Within vdW-DF-cx, orthorhombic Ca3ZnAl (Cmcm) is found to have a formation energy from the elements of -0.19 eV/atom. monoclinic Y3NiSn3 (C2/m) was studied in r2SCAN+rVV10, where its formation energy from the elements equals -0.81 eV/atom. trigonal Fe2Co3Al (P-3m1) was studied in DFT (r2SCAN), where its formation energy from the elements equals -0.34 eV/atom. rhombohedral ordered Mg0.5Zn0.5TiO3 (R3) was studied in DFT (r2SCAN), where its formation energy from the elements equals -2.95 eV/atom. Within DFT (r2SCAN), X1-Lu2SiO5 is found to have a formation energy from the elements of -3.60 eV/atom. monoclinic Ca3MoO6 (P2_1/c) was studied in r2SCANh, where its formation energy from the elements equals -2.92 eV/atom. monoclinic La3RhO6 (P2_1/c) was studied in hybrid DFT (HSE06), where its formation energy from the elements equals -2.80 eV/atom. hexagonal FeSn2 (P6_222) was studied in DFT (r2SCAN), where its formation energy from the elements equals 0.15 eV/atom. Within r2SCAN+rVV10, 1T-NbSe2 is found to have a formation energy from the elements of -0.96 eV/atom. Within DFT (r2SCAN), In2Ta3Cl9 (C2/m) is found to have a formation energy from the elements of -1.38 eV/atom. Within DFT (r2SCAN), SrLaCuSi3 (Fmmm) is found to have a formation energy from the elements of -0.67 eV/atom. cubic LiCd7 (Fm-3m) was studied in DFT (r2SCAN), where its formation energy from the elements equals -0.06 eV/atom. Experiment gives CaGeO3 (P-1) a formation enthalpy of -1280 kJ/mol (298 K, thermochemical tables). Within hybrid DFT (HSE06), orthorhombic CaGeO3 perovskite is found to have a formation energy from the elements of -2.30 eV/atom. orthorhombic Cu2GeTeSe2 (Cmc2_1) was studied in HSEsol, where its formation energy from the elements equals -0.29 eV/atom. trigonal TiAl4C4 (P-3m1) was studied in DFT (r2SCAN), where its formation energy from the elements equals -0.33 eV/atom. Within DFT (r2SCAN), wakefieldite (YVO4) is found to have a formation energy from the elements of -3.29 eV/atom. orthorhombic TiPt2 (Immm) was studied in DFT (r2SCAN), where its formation energy from the elements equals -0.95 eV/atom. Within DFT (r2SCAN), Hf2NbC3 (P-3m1) is found to have a formation energy from the elements of -0.95 eV/atom. monoclinic Sr4Cu2O7 (C2/m) was studied in r2SCAN+U, where its formation energy from the elements equals -2.08 eV/atom. Within DFT (r2SCAN), tetragonal In2AlP3 (I-4m2) is found to have a formation energy from the elements of -0.48 eV/atom. cubic La3GaO (Pm-3m) was studied in DFT (r2SCAN), where its formation energy from the elements equals -1.53 eV/atom. CsNaHfTe3 (Cmcm) was studied in DFT (r2SCAN), where its formation energy from the elements equals -1.04 eV/atom. Within DFT (r2SCAN), trigonal Y2ScN3 (P-3m1) is found to have a formation energy from the elements of -1.98 eV/atom. Within r2SCAN+rVV10, La5B2N6 (C2/m) is found to have a formation energy from the elements of -1.60 eV/atom.